First-principles data

RuCuAl4 [R-3m], (11-20) facet, 4.1-Å-thick slab by r2SCAN -> density of states within about 0.2 eV of the Fermi level 0.693 states/eV per atom
NaGeI3 [P21/m], 2D sheet, 1-layer-thick film by LDA (remark: doubtful: it includes the strain energy of another functional's geometry) -> energy of formation -0.8 eV per atom
Li2Pt [P6/mmm], (11-20) facet, 8.3-Å-thick slab by PBEsol -> density of states within about 0.2 eV of the Fermi level 0.261 states/eV per atom
Cs3RbPt2Cl12 [P-4m2] by PBE -> mean electronic relative permittivity 2.945, long-wavelength refractive index (mean over directions) 1.716
HgZnS2 [R3m], (11-20) facet, 8.1-Å-thick slab by HSE06@PBE -> calculated smallest direct gap 2.257 eV
In4Ga2P3As3 [P3m1] by PBEsol+D3 -> energy of formation -0.2 eV per atom
SnSb2Te4 [R-3m], 2D sheet, 2 layers thick by HSEsol -> calculated band gap 0.5 eV
Ni3Sn2Sb2 [C2/m], (001) surface, 10.2 Å film by PBEsol -> mean distance to the nearest neighbour 2.543 Å, distance between the film's outermost nuclei 8.325 Å, shortest distance between two atoms 2.449 Å
Zn2STe [P3m1], (11-20) facet, 4.0-Å-thick slab by PBEsol+D3(BJ) -> electron affinity 2.9 eV
Bi2Sb2STe5 [P1], neutral tellurium vacancy (VTe) (site 1 of 5), 30-atom supercell by HSE06@PBE -> calculated widest gap near the Fermi level 0.382 eV, calculated gap between filled and empty levels 0.382 eV
Hf4CN3 [Cmmm], boron atom occupying a nitrogen lattice site (BN) (site 1 of 2), 1 out of 12 by PBEsol (remark: doubtful) -> density of states within about 0.4 eV of the Fermi level 0.226 states/eV per atom
cubic perovskite SrNbO3 [Pm-3m] by LDA -> volume 13 Å³ per atom [lab value: SrNbO3 (Pnma): volume = 13.07 Å³/atom (diffraction)]
InSn [Cmme], (010) surface, 9.3 Å film by r2SCAN -> density of states within about 0.2 eV of the Fermi level 0.466 states/eV per atom
YScAlN3 [Imm2] by MACE-MPA-0+D3(BJ) (machine-learned potential) -> volume 11 Å³ per atom
Fe2Co3Cu3 [P4mm] by r2SCAN (remark: doubtful: it includes the strain energy of another functional's geometry) -> energy of formation 0.1 eV per atom
MgTe, film, in (10-10) orientation,, approximately 12 Å thick, with S on the outermost Te sites by PBE+D3(BJ) -> ionization potential 5.7 eV